DFT results

formula & space group & system & observed & functional & remark & result \\
\hline
hexagonal ZnTe & P6_3mc, no. 186 & - & ZnTe (P63mc): band gap = 2.3 eV (nanostructure, micro-photoluminescence of single nanowires at room temperature) & LDA & - & theoretical bandgap 1.38 eV \\
RhRu11 & Amm2, no. 38 & (010) biaxial strain, ε = -2.4% & - & r2SCAN & - & volume 13.1 Å³/atom \\
CuPdTi2 & Pmm2, no. 25 & - & - & MACE-MPA-0 (machine-learned potential) & - & bulk modulus B 135 GPa \\
Al3ScN4 & P-43m, no. 215 & - & - & r2SCAN & - & volume 11.4 Å³/atom \\
Pt4CoFe3 & C2/m, no. 12 & uniaxially strained by -0.5% along [001] & - & PBE & - & longest center-to-vertex distance in the Pt coordination polyhedron 2.733 Å; mean lateral strain ε_lat 0.145 % \\
CuAu-ordered Ga2AsP & - & - & - & PBE & - & volume 22.2 Å³/atom \\
Fe3Ge & Fm-3m & - & Fe3Ge (Pm-3m): ordered moment = 2.2 μB (for Fe, magnetization and Mossbauer spectroscopy) & PBEsol & - & mean carrier speed at the Fermi energy 2.771 10⁵ m/s; spin polarization near the Fermi level -17.54 %; highest spin magnetic moment among all atomic sites 2.526 Bohr magnetons \\
spinel Mg2SiO4 & - & - & volume = 9.36 Å³/atom (diffraction) & PBEsol+D3(BJ) & - & volume 9.2 Å³/atom \\
GaYBa2Te5 & Cmc2_1, no. 36 & uniaxially strained by -3.6% along [001] & unstrained GaYBa2Te5 (Cmc21): band gap = 1.08 eV (powder, diffuse reflectance) & PBE & - & theoretical bandgap 0.31 eV \\
Sr2MgWO6 & I4/m & +2% biaxial strain in the (001) plane & - & LDA & - & volume 12.3 Å³/atom \\
LaYAl2O6 & R32 & +2.4% uniaxial strain along [11-20] & - & PBE0+D3(BJ)-ATM & doubtful: the cells may differ in a second way, such as a distortion that only some of them made, so their differences needn't come from the stated change & theoretical bandgap 6.63 eV \\
Os & P63/mmc & - & volume = 13.99 Å³/atom (diffraction) & PET-OMAD-S (machine-learned potential) & - & volume 13.9 Å³/atom \\